DFT results

We ran WC on a sheet of TiSnSe4 and found that its workfunction is 5.87 eV.
We ran vdW-DF-cx on GeSn [F-43m] (remark: without LO-TO splitting) and found that its maximum zone-center phonon frequency (no LO-TO splitting) is 233 cm^-1.
We ran GGA-PBEsol on GaSb-I and found that its G_VRH is 31.14 GPa, its E_VRH is 77.95 GPa, its stiffness matrix element C11 is 81.55 GPa, its stiffness matrix element C12 is 37.72 GPa, its stiffness matrix element C44 is 39.40 GPa and its Voigt-Reuss-Hill Poisson ratio ν_VRH is 0.252. Experimentally, it has a shear modulus of 35.4 GPa (zincblende, isotropic polycrystal average), a Young's modulus of 88 GPa (zincblende, isotropic polycrystal average), a C11 of 88.39 GPa (298 K, ultrasonic wave velocities), a C12 of 40.33 GPa (cubic, single crystal, 298 K), a C44 of 43.2 GPa (ZnS type, single crystal, adiabatic) and a Poisson's ratio of 0.3 (sphalerite).
When K8O3Se [Pm-3m] is calculated with MACE-MPA-0+D3(BJ) (machine-learned potential) (remark: without LO-TO splitting), the maximum zone-center phonon frequency (no LO-TO splitting) is 245 cm^-1.
When Al2NP [P3m1] (+2% biaxial strain in the (0001) plane, other dimensions held) is calculated with PET-OMat-S (machine-learned potential), the minimum optical phonon frequency ω_min at the Γ point (imaginary modes negative) is 141.4 cm^-1.
When alpha-cristobalite-type CO2 [P41212] (at 9 GPa) is calculated with DFT-LDA, the atomic volume is 6.9 Å³/atom. Measurements on CO2 (Pa-3) at ambient pressure find a volume of 14.82 Å³/atom (150 K, diffraction).
When Al2GaN4Y [Pmm2] (on the lattice of YScAl2N4) is calculated with GGA-PBEsol, the average nearest-neighbor distance is 2.080 angstrom and the average Ga-site bond length (6 nearest neighbors) is 2.251 angstrom.
We ran DFT-LDA on a 2D sheet of MoTe2 (+3% uniaxial strain along a shortest lattice vector) (remark: doubtful) and found that its N(E) within ~0.2 eV of EF is 0.176 states/eV per atom.
When LiPZn [F-43m] is calculated with GGA-PBE, the ε(0) is 16.1. Experiment gives it a static permittivity of 9.6 (zincblende).
We ran HSE on La2O6PbSn [R-3] (+2% biaxial strain in the (0001) plane) and found that its calculated band gap is 3.33 eV.
We ran DFT-LDA on WSn2ReS8 [P3m1] and found that its N(E) within ~0.4 eV of EF is 0.232 states/eV per atom.
We ran GGA-PBE on MgO3Zn2 [P3m1] (+1.5% biaxial strain in the (0001) plane) and found that its lattice parameter along the a axis is 3.320 angstrom, its c-axis lattice parameter is 7.891 angstrom, its calculated density is 4.477 g/cc, its average nearest-neighbor distance is 2.004 angstrom, its smallest first-neighbour distance of oxygen is 1.998 angstrom and its largest O–ligand distance in the first coordination shell is 2.024 angstrom.